Simulation summary

With HSEsol, we obtain for a sheet of W2S3Se (P21/m) (1 layer) a calculated min. direct gap of 2.290 eV. Calculations on a (0 0 1) slab of MgSnGe₂O₆ (C2/c, monoclinic) (8.0 Å thick film) with HSE06 yield a calculated min. direct gap of 3.701 eV. Calculations on a (1 0 0) slab of Zn₆S₅Te (C2, monoclinic) (11.6 Å thick film) with HISS yield a calculated min. direct gap of 3.371 eV. Calculations on Pb₅S₄Te (Immm, orthorhombic) with N12-SX yield a calculated min. direct gap of 0.770 eV. Calculations on CdZn3O4 (I-42m) with HSEsol yield a calculated min. direct gap of 1.781 eV. Experimentally, CdZn3O4 (alloy, P63mc) has a band gap of 2.46 eV (film, near-band-edge luminescence). Calculations on a (101̄0) slab of BaTlSb (P6₃mc, hexagonal) (4.2 Å thick film) with HISS yield a calculated min. direct gap of 1.152 eV. Calculations on a (112̄0) slab of CsZnInCl₆ (P312, trigonal) (6.5 Å thick film) with PBEsol yield a calculated min. direct gap of 3.517 eV. Calculations on a (112̄0) slab of KAsF₆ (R3̄m, rhombohedral) (15.0 Å thick film) with WC yield a calculated min. direct gap of 4.443 eV. With LDA, we obtain for Bi₂O₃ (Pbcn, orthorhombic) a calculated min. direct gap of 1.895 eV. In experiments on Bi2O3 (β, tetragonal, P-421c), the band gap is 2.58 eV. Calculations on LaI₃ (Cmcm, orthorhombic) with optB86b-vdW yield a calculated min. direct gap of 2.065 eV. Calculations on Ti₃Pt₂NiSi₃ (Imm2, orthorhombic) with PBEsol yield a calculated min. direct gap of 0.916 eV. With HSE03, we obtain for an isolated sheet of Sn₄GeSe₁₀ (C2/m, monoclinic) (2 layers thick) a calculated min. direct gap of 0.960 eV. Calculations on a (0 1 0) slab of GaAl₄PAs₄ (Cm, monoclinic) (8.0 Å thick film) with LDA yield a calculated min. direct gap of 1.157 eV. With HSE06, we obtain for a (0 1 0) slab of MgZn₄Se₄Te (Cm, monoclinic) (4.1 Å thick film) a calculated min. direct gap of 3.483 eV. Calculations on a (0 1 0) slab of Ba₂N₂F (C2/c, monoclinic) (8.2 Å thick film) with HSE06 yield a calculated min. direct gap of 0.560 eV. Calculations on an isolated sheet of ScI₃ (R3̄, rhombohedral) (3 layers thick) with HSE06+D3 yield a calculated min. direct gap of 3.423 eV. With HSE06+D3, we obtain for an isolated sheet of PtSSe (C2/m, monoclinic) (3 layers thick) a calculated min. direct gap of 1.588 eV. Calculations on the (100) surface of MgHg2Te3 (Cmc21) (20.6 Å film) with HSE06 yield a calculated min. direct gap of 1.504 eV. Calculations on a (0 1 0) slab of Ag₂SnSe₃ (Cmc2₁, orthorhombic) (3.7 Å thick film) with HSEsol yield a calculated min. direct gap of 1.839 eV. Calculations on a (0 1 0) slab of CsSnFBr₂ (P2₁/m, monoclinic) (6.6 Å thick film) with HSE06 (remark: doubtful: the cells may differ in a second way, such as a distortion that only some of them made, so their differences needn't come from the stated change) yield a calculated min. direct gap of 4.255 eV. Calculations on ScIn₂AlN₄ (I4̄, tetragonal) with HSE06 yield a calculated min. direct gap of 2.987 eV. Calculations on ZrTi2Pt3Si3 (P3m1) with HSE12s yield a calculated min. direct gap of 2.096 eV. Calculations on a (1 1 0) slab of Ag₂GeS₂Se (Cmc2₁, orthorhombic) (6.0 Å thick film) with HSE06 yield a calculated min. direct gap of 2.810 eV. Calculations on Sn₃PtS₈ (P2/m, monoclinic) with rev-vdW-DF2 yield a calculated min. direct gap of 1.450 eV.